First-principles data

According to CHGNet 0.3.0 (machine-learned potential), FeSi [Pm-3m] (-2% biaxial strain in the (110) plane) (remark: without LO-TO splitting) has a highest Γ-point phonon frequency of 125 cm^-1. In experiments on unstrained FeSi (cubic B20, P213), the highest zone-centre phonon is 454 cm⁻¹ (single crystal, 4 K, far-infrared reflectivity).
At the AM05 level, Ga₃Cu₂La [P6/mmm] shows a compression modulus of 105 GPa.
At the r²SCAN level, TaAsSe [Pbcm] shows an electronic density of states near the Fermi level (within about 0.4 eV) of 0.500 states/eV per atom, a Voigt–Reuss–Hill shear modulus of 59.47 GPa, a polycrystalline Young's modulus (Hill) of 154.5 GPa, an isotropic Poisson ratio (VRH) of 0.299, a vL (polycrystal) of 4.645 km/s and a transverse wave speed cT in a polycrystalline solid of 2.489 km/s.
At the vdW-DF-cx level, HgSn₃Pb₂Te₆ [Cm] shows an electronic density of states near the Fermi level (within about 0.4 eV) of 0.273 states/eV per atom.
According to evGW0@r2SCAN, CdMgTeS [Pm] (+3.6% shear, axes [001] and [010]) has a calculated minimum direct band gap of 2.342 eV.
At the mBEEF level, Pb₃S₂BrCl [Cm] shows a calculated bandgap energy of 1.93 eV.
At the r²SCAN level, Al₂Ga₄N₅Sb [P3m1] shows a density of 5.271 g/cm^3, a nearest-neighbor distance averaged over all atoms of 1.994 Å, a cell parameter a of 3.153 Å, a c lattice constant of 19.20 Å and a mean distance between the nitrogen site and the 4 closest atoms of 1.934 Å.
According to HSE06, ZnGaInO₄ [R3m] (+1.5% shear, axes [0001] and [11-20]) has a calculated minimum direct band gap of 2.953 eV. Experiment gives unstrained ZnGaInO4 (R-3m) a band gap of 3.5 eV (single crystal).